Calculated properties

formula, symmetry, system, theory, remark, result, experiment
Nb2WMo2, R-3m, -2% biaxial strain in the (0001) plane, PBEsol, -, average volume per atom 15.9 Å^3/atom, -
Pd3AgCuIn, P3m1, -, PBEsol, -, average volume per atom 15.2 Å^3/atom, -
SnSrRb2IBr5, No. 47, under 2 GPa pressure, PET-MAD-S 1.6+D3(BJ) (machine-learned potential), -, average volume per atom 38.1 Å^3/atom, -
ZnPbTe2, No. 166, -, PBE, -, elastic constant C13 33.92 GPa; elastic constant C33 73.41 GPa; elastic constant C44 20.72 GPa; polycrystalline Poisson's ratio ν (Hill average) 0.335; polycrystalline P-wave velocity 3.037 km s⁻¹; isotropic aggregate V_S 1.513 km s⁻¹, -
L12 Rh3Hf, -, (001) in-plane biaxial strain of -2.4%, r2SCAN, -, crystallographic density D_x 13.81 g/cm3; ⟨d_NN⟩ 2.702 angstrom; minimum first-shell distance around Hf 2.702 angstrom; longest Hf bond length in the first coordination shell 2.771 angstrom; lattice strain Δd/d_0 of the (001) planes 2.485 %, -
Au2S, Pn-3m, at 1.5 GPa, PBEsol, -, crystallographic density D_x 9.817 g/cm3; volumetric change -1.782 %, "Au2S (cubic, Pn-3m) at ambient pressure: density = 11 g/cm³ (298 K)"
NaCl-type cesium bromide, -, -, PW91, doubtful, directionally averaged hole effective mass (harmonic mean) 1.454 m₀, -
MoSe2 (molybdenum diselenide), -, freestanding sheet, AM05, -, ionization energy 5.31 eV, -
Zn3SSeTe, No. 156, -, PBE, -, average volume per atom 24.3 Å^3/atom, -
pyrochlore cadmium pyroantimonate, -, -, LDA, doubtful: it includes the strain energy of another functional's geometry, E_form -1.67 eV per atom, -
4H-zinc selenide, -, -, PBE, -, average volume per atom 23.8 Å^3/atom, ZnSe (F-43m): volume = 22.55 Å³/atom (diffraction)
Sb2OS2 (antimony oxysulfide), -, "freestanding sheet, in-plane uniaxial ε = +1.2%, ⊥ shortest lattice translation", r2SCAN, -, ionization energy 5.61 eV, -